Compound & Symmetry & lab value & Functional & Remark & Result \\
\hline
NiZr2Sc & Cmcm & - & DFT-r2SCAN & - & net magnetic moment μ 0.00 μB/atom \\
In4As3Te & I-42m & - & r2SCAN+rVV10 & - & heat of formation -0.27 eV per atom \\
In5As3S3 & Pmm2 & - & DFT-r2SCAN & - & net magnetic moment μ 0.00 μB/atom \\
FeCd8Hg3Te12(011) slab & P1 & - & r2SCAN+rVV10 & may be polar & surface formation energy 0.45 J/m² \\
alpha-PbSnF4 & P4/nmm & PbSnF4 (fluorite, Fm-3m): band gap = 3.5 eV (quenched to room temperature) & DD-RSH-CAM & - & calculated DD-RSH-CAM band gap 5.49 eV \\
CrP2O7 & P2_1 & - & r2SCAN+U+rVV10 & - & maximum atomic magnetic moment μ_max 1.75 Bohr magnetons; saturation magnetic polarisation Js 0.19 T; ferromagnetic stabilization energy relative to the lowest competing magnetic order 5 meV per magnetic atom \\
Li2SnTeO6 & Pnn2 & - & r2SCAN+rVV10 & - & heat of formation -1.81 eV per atom \\
Ni5Co24 & I-43m & - & DFT-r2SCAN & - & D_calc 9.00 g cm⁻³; formation energy ΔEcp relative to the most competing phases 74 meV atom⁻¹; atomization energy per atom 4.65 eV per atom; DOS at EF 0.97 per eV per atom \\
PtMg6 & Cmcm & - & DFT-r2SCAN & - & D_calc 3.96 g cm⁻³; formation energy ΔEcp relative to the most competing phases 7 meV atom⁻¹; atomization energy per atom 2.62 eV per atom; DOS at EF 0.36 per eV per atom \\
Be15GaSi16As32 & I-4 & - & r2SCANh & - & D_calc 4.17 g cm⁻³; formation energy ΔEcp relative to the most competing phases 20 meV atom⁻¹ \\
Au2Mg9Sr & I4_1/amd & - & DFT-r2SCAN & - & formation energy of the most stable exchange antisite pair 0.58 eV \\
rocksalt ScSe & - & volume = 20.09 Å³/atom (diffraction) & DFT-PBEsol & - & cell volume per atom 19.6 Å^3/atom \\